## Pt₅PdCo₂ [I4/mmm]
EAM (force field) results
volume per atom: 13.9 Å3/atom

## AlIrCoTa [Pmmm]
MACE-MPA-0 (machine-learned potential) results
volume per atom: 14.2 Å3/atom

## SnNi [Pmmn]
LDA results
volume per atom: 15.7 Å3/atom
measured: SnNi (P63/mmc): volume = 18.18 Å³/atom (diffraction)

## V₂GaInO₈ [C2/m]
PBEsol results
volume per atom: 12.5 Å3/atom

## AgHg2BS4 [I-4]
r2SCAN results
volume per atom: 20.8 Å3/atom

## BiAlBa₂O₆ [Fm-3m]
WC results
volume per atom: 13.6 Å3/atom

## Ru₄NbY₃ [P4/mmm]
HSE06 results
volume per atom: 18.3 Å3/atom

## NiYGe₂ [R-3m]
HSE12 results
volume per atom: 17.5 Å3/atom

## AlInAsSb [Pmm2], +1.2% uniaxial strain along [010]
MACE-MPA-0 (machine-learned potential) results
volume per atom: 29.3 Å3/atom

## Tl₃Pd₂ [P-3m1], -0.8% biaxial strain in the (10-10) plane
HSE06 results
volume per atom: 22.1 Å3/atom

## SnCu₂Te₃ [Imm2], at 1.5 GPa
PET-OMat-S (machine-learned potential) results
volume per atom: 28.5 Å3/atom

## SnTi₂ [I4/mmm]
MACE-MPA-0 (machine-learned potential) results
volume per atom: 18.3 Å3/atom
measured: SnTi2 (P63/mmc): volume = 17.81 Å³/atom (diffraction)

## GaAlSb2 [P3m1], +1% uniaxial strain along [0001]
WC results
volume per atom: 29.6 Å3/atom

## HfIn2Al [I-4m2]
SevenNet-0 (machine-learned potential) results
volume per atom: 20.6 Å3/atom

## ZnRb₂O₂ [I4/mmm]
HSE06 results
volume per atom: 23.7 Å3/atom
measured: ZnRb2O2 (P21/c): volume = 21.15 Å³/atom (diffraction)

## In₂AsSb [C2/m]
HSE06 results
volume per atom: 25.4 Å3/atom

## GaInSe₃ [Cc]
MACE-MPA-0 (machine-learned potential) results
volume per atom: 28.8 Å3/atom

## RbKCs₂S₂ [P-4m2]
r2SCAN results
volume per atom: 41.3 Å3/atom

## In₂CdS₂Se₂ [C2]
BLYP+D3(BJ) results
volume per atom: 27.1 Å3/atom

## ZnRhSr [Imma]
optB86b-vdW results
volume per atom: 19.5 Å3/atom

## Al₂InNAs₂ [P3m1], +1.5% biaxial strain in the (0001) plane
r2SCAN results
volume per atom: 20.6 Å3/atom

## La2NiPtSi2 [Pc]
PBEsol results
volume per atom: 20.7 Å3/atom

## orthorhombic calcium zirconium oxide
SevenNet-0 (machine-learned potential) results
volume per atom: 13.3 Å3/atom
measured: volume = 12.87 Å³/atom (diffraction)

## Pb₂SnZn₃Co₆ [Immm]
MACE-MPA-0 (machine-learned potential) results
volume per atom: 14.1 Å3/atom